{"formula": "BaAu2S2", "sg": "I41/amd", "xc": "r²SCAN", "mean atomic volume [Å3/atom]": 27.1, "experimental value": "volume 26.10 Å³/atom (293 K, diffraction)"}
{"formula": "monoclinic cesium yttrium copper bromide Cs2YCuBr6", "sg": "No. 8", "xc": "r²SCAN", "mean atomic volume [Å3/atom]": 34.6}
{"formula": "trigonal intermetallic Pt2Al3", "sg": "No. 164", "xc": "r²SCAN", "mean atomic volume [Å3/atom]": 16.0}
{"formula": "Ra2Pt", "sg": "Fd-3m", "xc": "r²SCAN", "mean atomic volume [Å3/atom]": 48.8}
{"formula": "hexagonal vanadium phosphide V5P3", "sg": "No. 193", "xc": "r²SCAN", "mean atomic volume [Å3/atom]": 12.4}
{"formula": "cubic sodium palladium copper hydride Na2PdCuH6", "sg": "No. 225", "xc": "GGA-PBEsol", "mean atomic volume [Å3/atom]": 8.8}
{"formula": "monoclinic silver scandium sulfide AgScS2", "sg": "No. 5", "xc": "r²SCAN", "mean atomic volume [Å3/atom]": 19.8}
{"formula": "tetragonal intermetallic LaAuPb2", "sg": "No. 129", "xc": "GGA-PBE", "mean atomic volume [Å3/atom]": 28.5}
{"formula": "hexagonal intermetallic Sc5Tl3", "sg": "No. 193", "xc": "r²SCAN", "mean atomic volume [Å3/atom]": 23.9}
{"formula": "tetragonal barium carbodiimide", "xc": "r2SCAN+rVV10", "mean atomic volume [Å3/atom]": 16.1}
{"formula": "monoclinic barium tantalum vanadium oxide BaTa2V2O11", "sg": "No. 8", "xc": "r²SCAN", "mean atomic volume [Å3/atom]": 15.7}
{"formula": "trigonal lithium hafnium iodide Li2HfI6", "sg": "No. 162", "xc": "r2SCAN+rVV10", "mean atomic volume [Å3/atom]": 33.0}
{"formula": "rhombohedral CaLaN2H", "sg": "No. 160", "xc": "r2SCAN+rVV10", "mean atomic volume [Å3/atom]": 14.1}
{"formula": "RbClO2", "sg": "Cmcm", "xc": "r²SCAN", "mean atomic volume [Å3/atom]": 20.0}
{"formula": "ScV2Ga4", "sg": "I4/mmm", "xc": "r²SCAN", "mean atomic volume [Å3/atom]": 15.3}
{"formula": "Rb2Au2Cd", "sg": "C2/c", "xc": "r²SCAN", "mean atomic volume [Å3/atom]": 32.0}